compound & space group & system & method & remark & calculated band gap [eV] & expt. \\
\hline
MgCdZn2O4 & P3m1 & ordering with P3m1 symmetry, 20% of pairs unlike & DFT (PBE) & - & 0.5 & - \\
beta-indium monoselenide & - & - & PBEsol+D3(BJ) & - & 0.4 & band gap = 1.28 eV \\
orthorhombic CsPbBr3 & Pnma & +2% uniaxial strain along [100] & HSEsol & - & 3.7 & - \\
hafnium germanate (HfGeO4) & Cmmm & +5.4% shear deformation between [001] and [100] & PW91 & - & 1.6 & - \\
WO2 & P42/mnm & on the lattice of HfO2 & AM05 & - & 0.0 & - \\
Al4NAs2Sb & Pmm2 & - & r2SCAN meta-GGA & doubtful: the gap is so narrow that the bands may be crossed or inverted & 0.1 & - \\
LaAlO3 & Imma & at 1.5 GPa & r2SCAN meta-GGA & - & 4.3 & LaAlO3 (amorphous) at ambient pressure: band gap = 5.6 eV \\
Ca2SnPBr3 & P4/mmm & +1.5% uniaxial deformation along [100], cell otherwise fixed & DFT-LDA & - & 0.0 & - \\
Pb5S3Te2 & I4/mmm & (110)-plane biaxial strain: +0.75% & rev-vdW-DF2 & - & 0.2 & - \\
In2GaAlO6 & Cm & - & HSE06@PBE & - & 3.0 & - \\
monoclinic WO3 & P21/c & - & AM05 & - & 1.2 & band gap = 2.8 eV (n-type) \\
tetragonal lead titanium oxide & P4mm & - & DFT (PBE) & - & 1.7 & - \\